PET-OMat-S (machine-learned potential) run on Zn6Se5S (P31m) finished: V/N = 23.0 Å³/atom
DFT-r2SCAN run on TlPbI3 (I4/mcm) finished: V/N = 46.3 Å³/atom [measured: TlPbI3 (Cmcm): volume = 40.81 Å³/atom (diffraction)]
DFT-PBEsol run on In3As2 (R-3m) finished: V/N = 23.8 Å³/atom
DFT-HSE06 run on Ag4SnSb (C2/m) finished: V/N = 20.8 Å³/atom
PET-MAD-S 1.6 (machine-learned potential) run on hexagonal YSi2, -0.8% uniaxial strain along [0001] finished: V/N = 19.1 Å³/atom [measured: unstrained YSi2 (P6/mmm): volume = 17.71 Å³/atom (diffraction)]
DFT-HSE06 run on InNbO4 (F-43m) finished: V/N = 29.1 Å³/atom [measured: InNbO4 (P2/c): volume = 11.96 Å³/atom (diffraction)]
DFT-PBEsol run on Ta2Nb2AsN3 (Pmm2), +1.6% biaxial strain in the (001) plane finished: V/N = 12.4 Å³/atom
DFT-PBEsol run on HfPtSi (Pnma) finished: V/N = 15.7 Å³/atom [measured: volume = 15.91 Å³/atom (diffraction)]
SevenNet-0 (machine-learned potential) run on Ga3AlP2Sb2 (Cmm2), +3% uniaxial strain along [001] finished: V/N = 25.0 Å³/atom
PET-MAD-S 1.6 (machine-learned potential) run on Sn2Ge3S2Te3 (Cm), -0.5% uniaxial strain along [100] finished: V/N = 27.2 Å³/atom
r²SCAN+D3(BJ) run on ThOHCl (R-3m) finished: V/N = 16.8 Å³/atom
DFT-HSE06 run on L10 CoPt (remark: doubtful: the cell isn't fully relaxed) finished: V/N = 14.2 Å³/atom [measured: volume = 13.34 Å³/atom (diffraction)]